Simulation summary

DFT (LDA) predicts that Nb2V3Fe (R-3m) (-0.8% biaxial strain in the (0001) plane) has a mean density of states in a window of roughly ±0.2 eV centred on E_F of 0.960 states/eV per atom.
DFT-HSE06 gives hcp cobalt metal (P6₃/mmc) (uniaxial strain ε = -2.4% along [11̄00]) a mean density of states in a window of roughly ±0.2 eV centred on E_F of 0.532 states/eV per atom, a spin polarization near E_F of -63.67 % and a largest local spin magnetic moment μ_spin of 2.047 Bohr magnetons. In experiments on unstrained Co (P63/mmc), the ordered moment is 1.71 μB (powder, for Co).
DFT-HSE06 gives D019 WCo₃ (P6₃/mmc) (+0.8% isotropic strain within the (101̄0) plane) a mean density of states in a window of roughly ±0.2 eV centred on E_F of 0.259 states/eV per atom, a spin polarization near E_F of -9.63 % and a largest local spin magnetic moment μ_spin of 1.278 Bohr magnetons.
HSEsol predicts that TaCo4Au (F-43m) (spins ferromagnetic) has a mean density of states in a window of roughly ±0.2 eV centred on E_F of 0.499 states/eV per atom, a spin polarization near E_F of -30.17 % and a largest local spin magnetic moment μ_spin of 1.948 Bohr magnetons.
optPBE-vdW predicts that tetragonal RuNi₂AlC (P4/mmm) has a mean density of states in a window of roughly ±0.2 eV centred on E_F of 0.520 states/eV per atom.
DFT-r2SCAN predicts that tetragonal MgWCo₄Ga₂ (P4/mmm) has a mean density of states in a window of roughly ±0.2 eV centred on E_F of 0.453 states/eV per atom, a spin polarization near E_F of 28.33 % and a largest local spin magnetic moment μ_spin of 0.793 Bohr magnetons.
r2SCAN+SOC gives triclinic Ti₂Co₃NiSiGe₃ (P1) (uniaxial strain ε = -2% along [100]) a mean density of states in a window of roughly ±0.2 eV centred on E_F of 0.671 states/eV per atom.
DFT-r2SCAN gives SnGe2STe2 (P-3m1) (at 3 GPa) a mean density of states in a window of roughly ±0.2 eV centred on E_F of 0.049 states/eV per atom.
HISS gives rhombohedral Ir₃Zn₄ (R3̄m) a mean density of states in a window of roughly ±0.2 eV centred on E_F of 0.387 states/eV per atom.
rMS-RPBEl predicts that hexagonal AgVS₂ (P6₃/mmc) has a mean density of states in a window of roughly ±0.2 eV centred on E_F of 0.519 states/eV per atom.
DFT-r2SCAN gives orthorhombic RuNiCu₅Al (Pmm2) a mean density of states in a window of roughly ±0.2 eV centred on E_F of 0.727 states/eV per atom.
DFT-r2SCAN predicts that cubic NbWCr₂ (Fm3̄m) has a mean density of states in a window of roughly ±0.2 eV centred on E_F of 0.602 states/eV per atom and a ⟨v_F⟩ of 5.265 10⁵ m/s.
BLYP gives Mn3Ta5 (P4/mmm) a mean density of states in a window of roughly ±0.2 eV centred on E_F of 0.395 states/eV per atom.
DFT-PBEsol gives tetragonal ordered ScIn₀.₈Ga₀.₂ (P4/mmm) a mean density of states in a window of roughly ±0.2 eV centred on E_F of 0.950 states/eV per atom.
OFR2 predicts that tetragonal CaAg₂Si₂ (I4/mmm) (+2.4% isotropic strain within the (100) plane) has a mean density of states in a window of roughly ±0.2 eV centred on E_F of 0.300 states/eV per atom.
DFT-r2SCAN gives orthorhombic palladium monosilicide (uniaxial strain ε = +1.5% along [010]) a mean density of states in a window of roughly ±0.2 eV centred on E_F of 0.223 states/eV per atom, an E_strained − E_unstrained of 1.134 meV atom⁻¹ and a uniaxial stress (+ tensile, − compressive) of 1.647 GPa.
DFT (LDA) predicts that hexagonal TaZrSe₂ (P6₃/mmc) has a mean density of states in a window of roughly ±0.2 eV centred on E_F of 1.018 states/eV per atom.
rev-vdW-DF2 gives rhombohedral Ti₂Zr₂CN₃ (R3̄m) (constrained to the Hf₂Zr₂CN₃ lattice) a mean density of states in a window of roughly ±0.2 eV centred on E_F of 0.384 states/eV per atom.
r2SCAN+D3(BJ) predicts that Ag (Fm-3m) (-0.75% biaxial strain in the (110) plane) has a mean density of states in a window of roughly ±0.2 eV centred on E_F of 0.256 states/eV per atom and a ⟨v_F⟩ of 14.75 10⁵ m/s.
vdW-DF-cx predicts that tetragonal PtNi₂CuTi₄ (P4mm) has a mean density of states in a window of roughly ±0.2 eV centred on E_F of 1.312 states/eV per atom.
LAK gives Ti2TaFe (P4/mmm) a mean density of states in a window of roughly ±0.2 eV centred on E_F of 0.710 states/eV per atom and a ⟨v_F⟩ of 3.517 10⁵ m/s.
HSE12s predicts that hexagonal CeAgCd (P6̄2m) (constrained to the CeCuCd lattice) has a mean density of states in a window of roughly ±0.2 eV centred on E_F of 0.891 states/eV per atom.
LAK predicts that trigonal SrLaZn₂Si₂ (P3̄m1) has a mean density of states in a window of roughly ±0.2 eV centred on E_F of 0.359 states/eV per atom.
DFT-r2SCAN gives tetragonal V₂ZrCo₃ (P4/mmm) a mean density of states in a window of roughly ±0.2 eV centred on E_F of 0.623 states/eV per atom, a spin polarization near E_F of 62.76 % and a largest local spin magnetic moment μ_spin of 1.553 Bohr magnetons.